First-principles data

Tl3Sb4O12 [R-3]
functional: DFT-r2SCAN
formation energy per atom: -1.4 eV/atom

Ga4Cr2Lu [I4/mmm], double counting: fixed, kelvin: 600
functional: PBEsol+DMFT at 600 K with a fixed double counting
minimum of the magnetic-ion character at the VBM and at the CBM (DMFT, 0 if gapless or if the gap is set by a wide band): 0.0 %

CuSi2N3 [Imm2]
functional: DFT-HSE06
calculated electronic band gap: 3.1 eV

CrB2 [P63/mmc]
functional: DFT-PBE
formation energy per atom: -0.4 eV/atom
measured: CrB2 (P6/mmm): formation enthalpy -119.4 kJ/mol (298 K, solute-solvent drop calorimetry)

TiLaNa2O4 [P2/c]
functional: DFT-r2SCAN
ρ_calc: 4.59 g/cm3
cohesive energy: 5.46 eV/atom

RuCrBa2O6 [R-3m]
functional: DFT-r2SCAN
formation energy per atom: -2.4 eV/atom

Nb3BeGa [Pmc21]
functional: DFT-r2SCAN
mean atomic volume: 16 Å³ per atom

CsI2Br [Pmn21]
functional: DFT-HSE06
magnetization M: 0.0 μ_B/atom

Sc8Ru3Rh3Si2 [Pm-3m]
functional: DFT-r2SCAN
magnetization M: 0.0 μ_B/atom

ordered W0.5Mo0.5Br3 [P-31m]
functional: r²SCAN+U+rVV10
ρ_calc: 5.29 g/cm3
energy above the lowest-energy combination of other phases: 15 meV/atom

FeCoO2 [C2/m]
functional: PBE+U
largest atom-resolved magnetic moment: 3.34 μB
magnetization: 0.00 T
energy of the lowest non-ferromagnetic order relative to the ferromagnetic state: -71 meV per magnetic atom

VMnRb2Cl6 [Fm-3m]
functional: DFT-PBE
magnetization M: 0.2 μ_B/atom

PaAlO4 [I41/amd]
functional: DFT-r2SCAN
formation energy per atom: -3.6 eV/atom

NiZr2As [P21/m]
functional: DFT-r2SCAN
mean atomic volume: 19 Å³ per atom

Ag2Li2O3 [P-1]
functional: DFT-r2SCAN
formation energy per atom: -0.9 eV/atom

TaBS [R-3m]
functional: r²SCAN+rVV10
mean atomic volume: 14 Å³ per atom

CoFeP [P4/nmm]
functional: DFT-PBE
largest atom-resolved magnetic moment: 1.73 μB
magnetization: 0.67 T
abs((N_↑ − N_↓)/(N_↑ + N_↓)) at E_F: 34 %
energy of the lowest non-ferromagnetic order relative to the ferromagnetic state: 45 meV per magnetic atom

Ta4TiSiC4 [P3m1], no spin
functional: DFT-PBE
formation energy per atom: -0.6 eV/atom

PbSbF5 [Amm2]
functional: PBE0
formation energy per atom: -2.4 eV/atom

MoV5Si2 [P42/mcm]
functional: DFT-PBE
formation energy per atom: -0.5 eV/atom

NbNTe [Pmmn]
functional: DFT-r2SCAN
mean atomic volume: 22 Å³ per atom

HfO2 [Pmn21]
functional: DFT-r2SCAN
magnetization M: 0.0 μ_B/atom

BeLiRbF4 [Pna21]
functional: DD-r²SCANH with spin-orbit coupling
calculated electronic band gap: 13.4 eV

PtNa2H6 [Fm-3m]
functional: DFT-r2SCAN
calculated electronic band gap: 4.0 eV

rock-salt CdO
functional: DFT-r2SCAN
mean atomic volume: 13 Å³ per atom
measured: volume 12.95 Å³/atom (diffraction)

ReVBr6 [P31m]
functional: r²SCAN+U
ρ_calc: 4.83 g/cm3
energy above the lowest-energy combination of other phases: 14 meV/atom

IrPr3SrP3 [R-3m]
functional: DFT-PBEsol
mean atomic volume: 27 Å³ per atom

RhLiK2F6 [Fm-3m]
functional: DFT-r2SCAN
ρ_calc: 3.89 g/cm3
energy above the lowest-energy combination of other phases: -39 meV/atom
cohesive energy: 4.08 eV/atom

SrGeN2 [P21/c]
functional: DFT-r2SCAN
mean atomic volume: 15 Å³ per atom

RuNiF6 [R-3]
functional: r²SCAN+U
largest atom-resolved magnetic moment: 1.73 μB
magnetization: 0.00 T
energy of the lowest non-ferromagnetic order relative to the ferromagnetic state: -13 meV per magnetic atom

SrUF6 [P42/m]
functional: r²SCAN+rVV10
ρ_calc: 6.05 g/cm3
cohesive energy: 5.79 eV/atom

CoSi2O5 [Cccm], double counting: following, kelvin: 600
functional: PBEsol+DMFT at 600 K, paramagnetic
PM-phase electronic gap within DMFT: 5.4 eV
largest long-lived local moment of the paramagnet along a single axis from dynamical mean-field theory: 2.9 μB
highest DMFT-calculated instantaneous local moment along the quantization axis: 2.90 μB